[PBE+D3(BJ)] monoclinic SeS₅ in C2: volume = 23.9 Å³/atom
[r2SCAN+rVV10] tetragonal SrC2 in I4/mmm, La substituting for Sr, 1 in 8 (remark: doubtful: the moment doesn't fit the electron count, so bands are partly filled on this k-mesh): net spin moment of the cell = 0.554 μB, largest spin moment on one atom = 0.033 μB
[r2SCAN meta-GGA] rutile tin(IV) oxide in P4₂/mnm (remark: doubtful: it includes the strain energy of another functional's geometry): formation energy = -1.88 eV/atom [measured: formation enthalpy = -581 kJ/mol (tetragonal, 293 K)]
[PBE+D3(BJ)] Bi2Te3-type indium sesquitelluride, two-dimensional structure, 1-layer: formation energy = -0.15 eV/atom
[DFT (PBEsol)] (111)-oriented fluorite-type titanium(II) hydride surface, 17.9-Å-thick slab: computed band gap = 0.00 eV [measured: bulk TiH2 (Fm-3m): band gap = 0 eV (metallic, no gap)]
[HSE06@PBE] B2 caesium iodide: computed band gap = 4.58 eV [measured: band gap = 6.2 eV]
[LAK] Cs2Rb2Au7Sn2 in R3m (remark: doubtful: it includes the strain energy of another functional's geometry): formation energy = -0.48 eV/atom
[PET-MAD-S 1.6 (machine-learned potential)] orthorhombic VW₂Ge₂Si₄ in Fmmm (remark: without LO-TO splitting): highest zone-center phonon = 416 cm-1
[PET-OMat-S (machine-learned potential)] InGa2Al2Sb5 in Cm, neutral Sb-on-Ga antisite (site 1 of 2), 30-atom cell, from the pure elements: formation energy = 1.42 eV
[r2SCAN meta-GGA] (111)-oriented delta′-LiAl₃ surface, 20.9-Å-thick slab: density of states within about 0.2 eV of the Fermi level = 0.370 states/eV per atom
[DFT (PBEsol)] hexagonal intermetallic YFeNiPt₃ in P-6m2: volume = 16.2 Å³/atom
[RPBE] PbCdSTe in R3m, (11-20) surface, 8.5 Å film: electron affinity = 3.37 eV
[DFT (PBEsol)] (010)-oriented monoclinic Ba₂LaSbO₆ surface in C2/m, 12.1-Å-thick slab: computed band gap = 2.21 eV
[DFT (PBEsol)] tetragonal AgO (argentic oxide) in P4₂/mmc, lithium-on-silver substitution, x_Li = 12.5% (remark: doubtful: the average over energy may be far from the value at the Fermi level itself, and can even change the other way): density of states within about 0.4 eV of the Fermi level = 0.443 states/eV per atom
[DFT (PBEsol)] (110)-oriented Heusler LiAg₂Sn surface in Fm-3m, 4.6-Å-thick slab: work function = 3.98 eV
[r2SCAN meta-GGA] rhombohedral NaLiCl₂ (sodium lithium chloride) in R-3m: formation energy = -2.07 eV/atom